When monoclinic Ca₂La₄CoNi₃ [Cm, No. 8] is calculated with GGA-PBEsol, the average volume per atom is 25.1 A^3/atom.
When monoclinic Ag₂SnPbBr₆ [Cm, No. 8] (ε_biax = +2% in the (001) plane) is calculated with r²SCAN, the average volume per atom is 37.5 A^3/atom.
We ran r2SCAN+rVV10 on rhombohedral AlFeB₂O₆ [R3̄, No. 148] (remark: not the ground state) and found that its average volume per atom is 8.4 A^3/atom.
We ran r²SCAN on rhombohedral BaLa₂SnO₆ [R3, No. 146] (-3% [0001] uniaxial strain) and found that its average volume per atom is 16.6 A^3/atom.
We ran PET-OMAD-S (machine-learned potential) on Cs2BaCd2Se4 [C2/m] (+1.2% uniaxial strain along [100]) and found that its average volume per atom is 34.4 A^3/atom.
We ran TPSS on tetragonal ordered Al₀.₈Ga₀.₂ [I4/m, No. 87] and found that its average volume per atom is 16.4 A^3/atom.
We ran r²SCAN on TiHfMoSi6 [P2] and found that its average volume per atom is 14.4 A^3/atom.
We ran r2SCAN+D3(BJ)-ATM on RaHfO3 [Pm-3m] and found that its average volume per atom is 14.9 A^3/atom.
When orthorhombic V₂CN [Amm2, No. 38] is calculated with HSE, the average volume per atom is 9.3 A^3/atom.
We ran optPBE-vdW on Zr2TiGeO8 [Pmmm] and found that its average volume per atom is 11.9 A^3/atom.
When NbTaSi [I4/mmm] is calculated with r²SCAN, the average volume per atom is 16.7 A^3/atom.
We ran GFN1-xTB (tight binding) on trigonal ordered AlP₀.₅As₀.₅ [P3m1, No. 156] (+1.5% [0001] uniaxial strain) and found that its average volume per atom is 21.6 A^3/atom.
We ran r²SCAN on tetragonal Cu₂ZnCl₄ [P4̄2m, No. 111] and found that its average volume per atom is 21.5 A^3/atom.
We ran CHGNet 0.3.0 (machine-learned potential) on monoclinic Ba₂AuIn₃ [Cm, No. 8] and found that its average volume per atom is 32.2 A^3/atom.
When tetragonal Ga₂Se₅ [I4/m, No. 87] is calculated with r²SCAN, the average volume per atom is 25.3 A^3/atom.
We ran rVV10 on monoclinic YHTeSe [Pm, No. 6] and found that its average volume per atom is 27.3 A^3/atom.
When Ga5P3Se3 [Pmm2] is calculated with PET-OMAD-S (machine-learned potential), the average volume per atom is 22.0 A^3/atom.
We ran PET-OMAD-S (machine-learned potential) on tetragonal ordered Sc₀.₈₇₅In₀.₁₂₅N [P4/mmm, No. 123] and found that its average volume per atom is 11.3 A^3/atom.
When Cs2PbClI5 [I4mm] is calculated with LDA, the average volume per atom is 39.5 A^3/atom.
When tetragonal CuAgSb [P4/nmm, No. 129] is calculated with GGA-PBEsol, the average volume per atom is 17.9 A^3/atom.
When D022 VPt₃ [I4/mmm, No. 139] (+0.75% [110] uniaxial strain) is calculated with PET-OMat-S (machine-learned potential), the average volume per atom is 15.0 A^3/atom. When unstrained VPt3 (I4/mmm) is measured, the volume is 14.58 Å³/atom (diffraction).
We ran AM05 on tetragonal Y₂RuSi₂ [P4/mbm, No. 127] and found that its average volume per atom is 18.5 A^3/atom.
We ran GGA-PBEsol on body-centered cubic vanadium metal and found that its average volume per atom is 13.0 A^3/atom. In the lab, V (Im-3m) shows a volume of 13.85 Å³/atom (diffraction).
When orthorhombic Fr₂RbBiH₃F₃ [Fmm2, No. 42] is calculated with PET-MAD-S 1.6 (machine-learned potential), the average volume per atom is 24.2 A^3/atom.